Simulation summary

According to DFT-PBE, the (10-10) surface of palladium ditelluride (PdTe2) in P-3m1 (slab thickness = 17.6 Å) has a work function of 4.8 eV. At the DFT (LDA) level, a two-dimensional (2D) nanosheet of ZrSeTe in P3m1 (2-layer-thick film) shows a density of states within about 0.2 eV of the Fermi level of 0.272 states/eV per atom. At the MACE-MPA-0+D3(BJ) (machine-learned potential) level, a neutral Cu vacancy in Ag3CuI4 in P-43m (32-atom supercell, elemental reference states) shows a defect formation energy of -0.2 eV. According to r2SCAN+D3(BJ), a neutral Ti vacancy in NbTiS4 in P-6m2 (24 atoms per supercell) (remark: doubtful: the cells may differ in a second way, such as a distortion that only some of them made, so their differences needn't come from the stated change) has a largest shift of a host atom of 0.447 Å. According to DFT-PBE, K2PbP3 in R-3m has an energy of formation of 0.0 eV per atom. According to DFT-PBEsol, the (11-20) surface of ScTaC2 in R-3m (4.8 Å film) has a work function of 3.9 eV. According to hybrid DFT (HSE06), the (1 0 0) surface of titanium orthosilicate (TiSiO4) in Cmmm (slab thickness = 9.4 Å) has an electron affinity of 6.5 eV. According to DFT-PBE, a neutral Se-on-S antisite defect (site 2 of 3) in Cd6S3Se2Te in P3m1 (36-atom supercell, elemental reference states) has a defect formation energy of 0.0 eV. According to PET-MAD-S 1.6 (machine-learned potential), Hf2ZrTiCu4Si8 in I4mm has an energy of formation of -0.5 eV per atom. According to DFT (LDA), the (1 0 1) surface of tetragonal copper tetraiodomercurate (slab thickness = 5.4 Å) has an ionization potential of 5.3 eV. According to DFT-PBE, the (11-20) surface of GaAl4PAs4 in R3m (slab thickness = 6.0 Å) has an electron affinity of 5.0 eV. At the HSE06@PBE level, monoclinic GaAlO3 in C2/m shows a calculated band gap of 5.3 eV. As measured, GaAlO3 (alloy, R-3c) has a band gap of 6.45 eV (film, XPS energy-loss onset).